* Hf₂NbCr₃N₆ [No. 156], at 2.5 GPa: HSEsol magnetization M 0.61 μB per atom
* Pt₄SnS₇Se₃ [No. 156]: HSE06+D3(BJ) (remark: doubtful: it includes the strain energy of another functional's geometry) ΔEf -0.48 eV per atom
* Zn₆CdSe₇ [No. 160]: PBEsol conduction-band effective mass 0.08 m_e
* Be₂Cd₃S₅ [No. 44]: DD-r2SCANH calculated electronic band gap 3.34 eV
* Ga₃InNSb₃ [No. 156]: PBEsol mean atomic volume 25.5 Å³/atom
* VNi₂AgS₄ [No. 111], +2% biaxial strain in the (001) plane: rev-vdW-DF2+SOC density of states within about 0.2 eV of the Fermi energy 0.796 states/eV per atom, maximum atom-resolved spin moment 0.493 Bohr magnetons, maximum magnitude of the site-projected orbital moment 0.056 Bohr magnetons
* Al₄GaInSb₄As₂ [No. 8]: HSE06 lattice parameter a 22.31 angstrom, cell parameter along the b axis 4.285 angstrom, c-axis length 7.444 angstrom, density 4.600 g/cm^3, mean nearest-neighbour (NN) spacing 2.572 angstrom, conventional unit-cell parameter β 109.5 °
* VPt2Al4 [R-3m]: r2SCAN (remark: not the ground state) density 8.426 g/cm^3, mean nearest-neighbour (NN) spacing 2.551 angstrom, lattice parameter a 4.270 angstrom, c-axis length 20.55 angstrom, average distance from the V site to its 14 nearest neighbors 2.803 angstrom
* TaNbB4 [Cmmm]: N12 (remark: doubtful: it includes the strain energy of another functional's geometry) energy difference ΔE with respect to the P6/mmm ordered configuration -0.631 meV per atom
* Ni₉Co₂Fe [No. 123]: optPBE-vdW mean atomic volume 11.0 Å³/atom
* KCO₂H [No. 63], -2% biaxial strain in the (100) plane: r2SCAN (remark: doubtful) reciprocal of the direction-averaged inverse hole effective mass 3.055 m_e
* Zn2Ga2N2SO [Pm]: r2SCAN reciprocal of the direction-averaged inverse hole effective mass 0.441 m_e
* MoWTiSe₆ [No. 156]: HSE06 (remark: doubtful: it includes the strain energy of another functional's geometry) ΔEf -0.82 eV per atom
* B1 yttrium nitride, -1% uniaxial strain along [001]: r2SCAN E_strain 1.428 meV per atom, applied uniaxial stress (σ > 0 for tension) -3.181 GPa
* Mo3NbCN3 [Amm2]: r2SCAN mean atomic volume 10.4 Å³/atom
* Ge₅Si₂ [No. 160]: PBEsol mean atomic volume 21.9 Å³/atom
* Cd₃MgSe₄ [No. 160]: PET-OMat-S (machine-learned potential) mean atomic volume 29.1 Å³/atom
* LiPt2 [Fd-3m]: HSE06 (remark: doubtful) density of states within about 0.2 eV of the Fermi energy 0.273 states/eV per atom
* NbTaO₄ [No. 31], at 20 GPa: PBEsol mean atomic volume 10.6 Å³/atom
* Co₂LiSbSe₄ [No. 121], -1.5% biaxial strain in the (001) plane: r2SCAN density of states within about 0.2 eV of the Fermi energy 0.800 states/eV per atom, E_strain 1.487 meV per atom, avg. in-plane stress (+ = tension) -0.687 GPa
* Cd₄ZnSe₂Te₃ [No. 8], on the lattice of ZnHg4Se2Te3: mBEEF calculated electronic band gap 0.86 eV
* Hf3MnPd12 [P4/mmm], +4.5% shear strain between [001] and [110]: LDA density of states within about 0.4 eV of the Fermi energy 0.341 states/eV per atom, degree of spin polarisation around EF 14.07 %, maximum atom-resolved spin moment 3.914 Bohr magnetons
* Fr₂TeCl₆ [No. 225]: PBEsol mean atomic volume 32.6 Å³/atom
* W₂NbTa [No. 47]: SG4 lowest Γ-point phonon frequency excluding acoustic modes (imaginary reported as negative) 143.4 cm⁻¹
* NiW3 [Fm-3m]: HSE03 calculated electronic band gap 0.00 eV
* Ba₂GeSe₄ [No. 11], +2% biaxial strain in the (100) plane: PBEsol conduction-band effective mass 0.32 m_e
* Cu₂Mn₂N [No. 123]: MACE-MPA-0 (machine-learned potential) K0 127 GPa
* K₂SCl₄Br₂ [No. 139]: HSE06 density 2.689 g/cm^3, mean nearest-neighbour (NN) spacing 2.616 angstrom, lattice parameter a 7.104 angstrom, c-axis length 10.08 angstrom, average distance from the K site to its 12 nearest neighbors 3.560 angstrom
* A15 IrV₃, -2.4% biaxial strain in the (110) plane: r2SCAN E_strain 23.66 meV per atom, avg. in-plane stress (+ = tension) -11.86 GPa
* GaNi₃ [No. 225]: MACE-MPA-0 (machine-learned potential) mean atomic volume 11.5 Å³/atom
* chalcopyrite zinc germanium arsenide, at 0.5 GPa: r2SCAN mean atomic volume 22.4 Å³/atom [observed: ZnGeAs2 (I-42d) at ambient pressure: volume = 22.40 Å³/atom (diffraction)]
* RbSbV₂O₆ [No. 121]: r2SCAN ΔEf -2.04 eV per atom